- double perovskite Ba2CaWO6 (Fm-3m, no. 225): r2SCAN+rVV10 volume 14.7 Å³/atom [expt.: Ba2CaWO6 (I4/m): volume 14.76 Å³/atom (diffraction)]
- CoNiCu3 (R3m), (11-20) surface, 7.4 Å film: r2SCAN surface energy 2.13 J/m2
- Br2 O1 Y2, nanosheet: r2SCAN calculated widest gap near the Fermi level 2.006 eV, calculated gap between filled and empty levels 0.166 eV
- Ge1 Ni1 V1 (010) surface (P21/m, no. 11), slab thickness = 8.1 Å: r2SCAN+rVV10 work function 4.73 eV
- In3 Ir2 (0001) surface (P-3m1, no. 164), slab thickness = 5.5 Å: v2-sregTM (remark: doubtful) density of states within about 0.2 eV of the Fermi level 0.733 states/eV per atom
- As5 In7 Sb2 (C2/m, no. 12), sulfur on the antimony site, 1 of 4 replaced: r2SCAN density of states within about 0.4 eV of the Fermi level 0.428 states/eV per atom
- orthorhombic Ba2SiO4 (Pnma), Cr substituting for Si, 1 in 4: r2SCAN+rVV10 net spin moment of the cell 2 μB, largest spin moment on one atom 1.545 μB
- Ta2Mo4RuIr (Pmmm): PBEsol formation energy -0.13 eV/atom
- Cu4 Rh1 Zn5 (101) surface (P4/mmm, no. 123), slab thickness = 5.8 Å: HSEsol work function 4.24 eV
- Br4 Ga1 Na1 (Pnma, no. 62), sulfur on the bromine site (site 1 of 3), 1 of 16 replaced: r2SCAN net spin moment of the cell 1 μB, largest spin moment on one atom 0.597 μB
- C2 Hf2 N1 Ta1 (P3m1, no. 156), neutral missing hafnium atom (next to 3 C and 3 N), 54 atoms/cell: r2SCAN mean outward shift of the defect site's first shell of neighbours 0.093 Å, largest shift of a host atom 0.142 Å
- Al1 Co3 Sc2 (10-10) surface (P63/mmc, no. 194), slab thickness = 13.0 Å: r2SCAN (remark: doubtful: the reference from which the result counts may be unsound) surface energy 1.73 J/m2
- RbAgS3 (C2/c): HSE06 density 3.250 g/cm³, mean distance to the nearest neighbour 2.392 Å, lattice constant a 6.320 Å, lattice constant b 12.83 Å, lattice constant c 7.601 Å, β of the conventional cell 106.3 °
- Ir1 Rh3 (Pm-3m, no. 221), cobalt on the rhodium site, 1 of 24 replaced: r2SCAN substitution energy 0.13 eV
- Pd5 Se1 Sn1 (P4/mmm, no. 123), neutral selenium antisite on the palladium site (12-fold site), 28-atom supercell, referenced to the pure elements: r2SCAN+rVV10 formation energy 1.51 eV
- C38-type MnAlGe, cobalt on the aluminum site, x_Co = 12.5%: HSE06 density of states within about 0.4 eV of the Fermi level 0.259 states/eV per atom, spin polarisation near the Fermi level -10.83 %, net spin moment of the cell 30.55 μB, largest spin moment on one atom 3.877 μB
- As2 Mg2 Sr1 (10-11) surface (P-3m1, no. 164), slab thickness = 13.5 Å: PBEsol ionization potential 3.87 eV
- Ga4 Y3 Zn4 (C2/m, no. 12), neutral oxygen interstitial, 33-atom supercell, referenced to the pure elements: LDA (remark: doubtful: it includes the strain energy of another functional's geometry) formation energy -4.12 eV
- Ca3 Pt1 Zn8 (R-3m, no. 166), indium on the zinc site (6-fold site), 1 of 32 replaced: HISS density of states within about 0.4 eV of the Fermi level 0.335 states/eV per atom
- rock-salt HfN (Fm-3m), As substituting for N, 1 in 27: r2SCAN+SOC substitution energy 5.22 eV
- Pb1 S2 (Pa-3, no. 205): SevenNet-0 (machine-learned potential) volume 28.3 Å³/atom
- Ir1 Nb2 Pd1 (110) surface (P4/mmm, no. 123), slab thickness = 6.0 Å: HSE06 calculated band gap 0.00 eV
- Cu14 Ge1 Zn1 (Amm2, no. 38), neutral missing copper atom (site 3 of 7), 48-atom supercell, referenced to the pure elements: LDA (remark: doubtful: it includes the strain energy of another functional's geometry) formation energy 1.77 eV
- Co2Pd2Ni (I4mm), (110) surface, 7.4 Å film: HSE06 calculated band gap 0.00 eV